Computed values

crystal, symmetry, system, theory, result, experiment
Eu-Ag compound EuAg5, P6/mmm, "(0001) biaxial strain, ε = -0.5%", PBE, length of lattice vector a 5.643 Å; unit-cell edge length c 4.714 Å; ρ 8.832 g cm⁻³; average nearest-neighbor distance 2.909 Å; minimum first-shell coordination distance d_min of Eu 3.258 Å; longest Eu–X distance (X = first-shell neighbor) 3.676 Å, "unstrained EuAg5 (P6/mmm): a = 5.62, c = 4.644 Å (diffraction)"
19H-SiC, -, -, PBE, length of lattice vector a 3.094 Å; unit-cell edge length c 48.10 Å; ρ 3.172 g cm⁻³; average nearest-neighbor distance 1.895 Å; minimum first-shell coordination distance d_min of Si 1.893 Å; longest Si–X distance (X = first-shell neighbor) 1.904 Å, "a = 3.08, c = 47.85 Å (19H); SiC (phase not stated): density 3.2 g/cm³ (fibre)"
Ta2O5, Pmmn, -1.5% biaxial strain in the (001) plane, PBE, length of lattice vector a 3.813 Å; lattice constant b 12.93 Å; unit-cell edge length c 3.937 Å; ρ 7.562 g cm⁻³; average nearest-neighbor distance 1.894 Å; minimum first-shell coordination distance d_min of O 1.851 Å, "unstrained Ta2O5 (α, tetragonal): density 8.53 g/cm³ (X-ray)"
RuFeGa2, P4/mmm, at 6 GPa, PBE, length of lattice vector a 2.960 Å; unit-cell edge length c 5.840 Å; ρ 9.618 g cm⁻³; average nearest-neighbor distance 2.539 Å; average distance from the Ga site to its 14 nearest neighbors 2.721 Å, -
titanium oxide (TiO2), P3121, -, PBEsol, length of lattice vector a 5.712 Å; unit-cell edge length c 6.274 Å; ρ 2.244 g cm⁻³; average nearest-neighbor distance 1.808 Å, "TiO2 (rutile, P42/mnm): density 4.26 g/cm³ (white pigment)"
Mo-Pt-Ag compound Mo2PtAg, Pmm2, uniaxial strain ε = -3.6% along [010], LDA, length of lattice vector a 2.718 Å; lattice constant b 4.324 Å; unit-cell edge length c 5.027 Å; ρ 13.91 g cm⁻³; average nearest-neighbor distance 2.657 Å; minimum first-shell coordination distance d_min of Ag 2.672 Å, -
LiPS3, C2/m, uniaxial strain ε = +1% along [010], PBE, length of lattice vector a 11.29 Å; lattice constant b 7.240 Å; unit-cell edge length c 6.685 Å; ρ 2.018 g cm⁻³; average nearest-neighbor distance 2.149 Å; minimum first-shell coordination distance d_min of P 1.997 Å, "LiPS3 (C2/m): a = 11.116, b = 7.007, c = 6.525 Å (powder diffraction, on the paper's own axes)"
indium gallium aluminum nitride (In2GaAl3N6), Cm, "(001) biaxial strain, ε = -0.75%", PBEsol, length of lattice vector a 11.93 Å; lattice constant b 3.222 Å; unit-cell edge length c 7.758 Å; ρ 5.346 g cm⁻³; average nearest-neighbor distance 1.934 Å; minimum first-shell coordination distance d_min of N 1.881 Å, -